Simulation summary

| compound | space group | functional | volume [Å³/atom] | measured |
|---|---|---|---|---|
| HfNb2VO8 | Pmmm | PET-OMat-S (machine-learned potential) | 12 | - |
| MgSn | Pmmn | DFT-LDA | 23 | - |
| Te | P4/mmm | DFT (PBEsol) | 31 | Te (P3221): volume 33.77 Å³/atom (diffraction) |
| B1 AlN | - | MACE-MPA-0 (machine-learned potential) | 8 | AlN (P63mc): volume 10.43 Å³/atom (diffraction) |